RbCr2Te4 in R-3m by r2SCAN+D4 → net moment 0.00 μB/atom
Fe₃₅Ga₂Al₇Si₂₆ in R3̄, neutral Fe monovacancy (V_Fe) by r2SCAN → change of the net moment by a vacancy 0.55 μB
AgVP₂Se₆ in P1, (001) facet by HSE06, as a correction to r2SCAN+rVV10 → ionisation energy by HSE06 5.96 eV, electron affinity by HSE06 at the most stable face 4.43 eV
KXe₃₄Cl in P6̄m2, (0001) facet by r2SCAN+rVV10 (remark: perhaps lowered by a distortion) → surface energy 0.10 J/m2
Hg2ScIn3Sn2S12 in Imm2 by r2SCAN+rVV10 → volume 23.5 Å³/atom
ZnAl2Te4 in Pnma by HSE06+D3 → computed least direct gap 2.08 eV, computed band gap with spin-orbit coupling 1.80 eV, density 5.14 g/cm³, energy above competing phases 35 meV/atom; vs experiment: ZnAl2Te4 (defect chalcopyrite (uncertain), I-4): density = 4.95 g/cm³
NiHf(BO₃)₂ in R3̄ by r2SCAN+U → volume 9.7 Å³/atom
Ba2CdO3 in Pnma by r2SCAN+rVV10 → density 6.30 g/cm³, energy above competing phases 83 meV/atom, cohesive energy 4.64 eV/atom
BaSi2O5 in P21/c, (010) surface by r2SCAN → surface energy 0.38 J/m2
NaCa3SiS3 in Pban by HSE06 → computed least direct gap 1.80 eV
W₂FeB₂ in Immm, (211) facet by r2SCAN → surface energy 3.08 J/m2
NaO2 in Cmce by r2SCAN → energy of formation -0.85 eV/atom; vs experiment: NaO2 (Fm-3m): formation enthalpy = -260.2 kJ/mol (298 K)
Mg₂Mn₃O₈ in R3̄m by r2SCAN+U → density 4.12 g/cm³
LaMgBePN4 in P1, site: La2 by PBEsol, at the ground state's structure → estimated depth of Ce³⁺'s 5d level below the conduction band 0.30 eV
ordered AlGe₀.₇₅Si₀.₂₅Te in R3̄m by HSE06 → computed least direct gap 1.25 eV, computed band gap with spin-orbit coupling 1.19 eV
NbO(AsO₄) in P4/n by DD-r2SCANH with spin-orbit coupling → computed band gap 5.92 eV
Pr₄Ga₂O₉ in P2₁/c by r2SCAN → volume 16.0 Å³/atom; vs experiment: volume = 15.62 Å³/atom (295 K, diffraction)
Na14Li in I4/m by r2SCAN → density 1.00 g/cm³, energy above competing phases 7 meV/atom, cohesive energy 1.10 eV/atom, states at Fermi level 0.46 per eV per atom
Mo₆Zn₃GeN₂ in R32 by r2SCAN → volume 13.0 Å³/atom
Cu₅FeS₄ in R3m by r2SCAN → largest atomic moment 3.37 μB, magnetisation 0.00 T, lead of parallel spins over the best other order -88.1 meV per magnetic atom
YPd₄Cu₆Au₂ in Cm, (101) facet by r2SCAN → surface energy 1.47 J/m2
Na₂SiAs₂ in Ibam by r2SCAN+rVV10 → energy of formation -0.47 eV/atom
BaScGa in P6̄2m by PBEsol → density 4.91 g/cm³, energy above competing phases 273 meV/atom, states at Fermi level 1.22 per eV per atom
NaBiS₂ in P4₁2₁2, (001) facet by r2SCAN → surface energy 0.29 J/m2
ThPtGe in F4̄3m by r2SCAN → energy of formation -1.08 eV/atom
Th₈Zn₅Ga₃Si₁₀ in P3m1 by r2SCAN → volume 20.9 Å³/atom
OsPt₃Si₂ in P4̄m2, (001) facet by r2SCAN → surface energy 1.97 J/m2
AgAu6Sc7O14 in P63/m by r2SCAN → net moment 0.00 μB/atom
Ca₃Sc₈ThO₁₆ in P2₁, (001) facet by r2SCAN → surface energy 1.11 J/m2
SmPt₄B in P6/mmm, (101̄1) facet by r2SCAN → work function 4.38 eV
Sc6HfZr2 in Amm2, (011) surface by PBEsol → surface energy 1.46 J/m2
Zr₃NiPt₂ in Cmcm, (201) facet, ISPIN = 1 by r2SCAN → surface energy 1.89 J/m2